Computed values

Within PBE0, W2InCsO8 (P-3m1, No. 164) is found to have a calculated direct gap E_g,dir of 7.145 eV.
stannite HgCu2GeS4 ([110] axis strained uniaxially by -2.25%) was studied in TASK, where its calculated bandgap equals 0.78 eV. As measured, unstrained HgCu2GeS4 (high-temperature orthorhombic, Pmn21) has a band gap of 1.6 eV.
Within TASK, ordered Ge0.125Si0.875 (P-4m2, No. 115) is found to have a calculated bandgap of 0.97 eV.
CuAg2Mg (I4/mmm, No. 139) (+2.4% biaxial strain parallel to (110), zero out-of-plane strain) was studied in r2SCAN, where its min. optical phonon freq. at Γ (imag. as negative) equals 78.97 cm^-1.
ordered Cs0.5Rb2.5CO3F (Pm, No. 6) was studied in HSE06, where its calculated bandgap equals 4.90 eV.
NaCl-type MgSe was studied in HSE06, where its calculated direct gap E_g,dir equals 3.602 eV. Experimentally, MgSe (zinc blende, F-43m) has a band gap of 4.05 eV (300 K).
BiRuZrLi (F-43m, No. 216) was studied in DD-r2SCANH, where its calculated bandgap equals 0.98 eV.
Ga3AlN3P (R3m) was studied in r2SCAN, where its direction-averaged hole mass m_h (harmonic mean) equals 0.375 mₑ.
Within PBEsol, hcp Pb (initial structure: C2/m) is found to have a cell volume per atom of 29.7 Å³/atom. As measured, it has a volume of 29.31 Å³/atom (diffraction).
Au4SrP2 (R-3m, No. 166) was studied in PBEsol, where its elastic stiffness c33 equals 105.2 GPa, its elastic stiffness c44 equals 16.74 GPa, its VRH Poisson's ratio equals 0.412, its longitudinal sound speed in the polycrystalline material equals 3.098 km s⁻¹, its speed of sound (shear waves, polycrystal) equals 1.196 km s⁻¹ and its Debye temperature Θ_D from the average sound velocity equals 150.7 K.
SnPbPt2Zr2 (R3m, No. 160) was studied in PBEsol, where its maximum phonon frequency at Γ (simulation cell) equals 215.9 cm^-1.
GaNiPdTi (F-43m, No. 216) (same cell size and shape as TiPdNiAl) was studied in PBEsol, where its min. optical phonon freq. at Γ (imag. as negative) equals 75.32 cm^-1.
GaInHgTe4 (I-4, No. 82) was studied in PBEsol, where its density equals 6.523 g/cm3, its average nearest-neighbor distance ⟨d_NN⟩ equals 2.689 angstrom, its a equals 6.120 angstrom, its length of lattice vector c equals 12.17 angstrom and its average distance from the Hg site to its 4 nearest neighbors equals 2.827 angstrom.
Within r2SCAN, NiAs-type TiS is found to have a cell volume per atom of 14.9 Å³/atom. When it is measured, the volume is 15.18 Å³/atom (diffraction).
Within MACE-MPA-0+D3(BJ) (machine-learned potential), ordered ZnS0.75Te0.25 (I-42m, No. 121) is found to have an E_f of -0.71 eV atom⁻¹.
Within PET-OMat-S (machine-learned potential), AlWTi2 (P4/mmm, No. 123) is found to have a min. optical phonon freq. at Γ (imag. as negative) of 184.3 cm^-1.
CdCa5 (P4/mmm, No. 123) was studied in LDA, where its cell volume per atom equals 33.3 Å³/atom.
Within HSE06, ordered Sn0.5Ge0.5 (P3m1, No. 156) ((11-20) in-plane biaxial strain of +1.5%) is found to have a calculated direct gap E_g,dir of 0.218 eV.
HgCs2IBr3 (Immm, No. 71) was studied in PET-MAD-S 1.6 (machine-learned potential), where its Voigt–Reuss–Hill shear modulus equals 4.48 GPa, its Young's modulus (Voigt–Reuss–Hill average) equals 11.98 GPa, its VRH Poisson's ratio equals 0.339, its longitudinal sound speed in the polycrystalline material equals 2.007 km s⁻¹, its speed of sound (shear waves, polycrystal) equals 0.991 km s⁻¹ and its Debye temperature Θ_D from the average sound velocity equals 94.27 K.
Al3GaNAs3 (P3m1, No. 156) was studied in optB88-vdW (remark: doubtful: it includes the strain energy of another functional's geometry), where its E_f equals -0.47 eV atom⁻¹.
Ta2AuAl (Cmm2) was studied in optB88-vdW, where its average DOS within approximately ±0.2 eV of the Fermi level equals 0.525 states/eV per atom and its mean Fermi speed equals 3.976 10⁵ m/s.
Within r2SCAN, MoTiN2 (I41/amd, No. 141) is found to have a cell volume per atom of 9.8 Å³/atom.
TlBr2I (P63/mmc, No. 194) was studied in MVS, where its calculated bandgap equals 2.04 eV.
Within SevenNet-0 (machine-learned potential), CdZn3S4 (Amm2) is found to have an E_f of -0.75 eV atom⁻¹.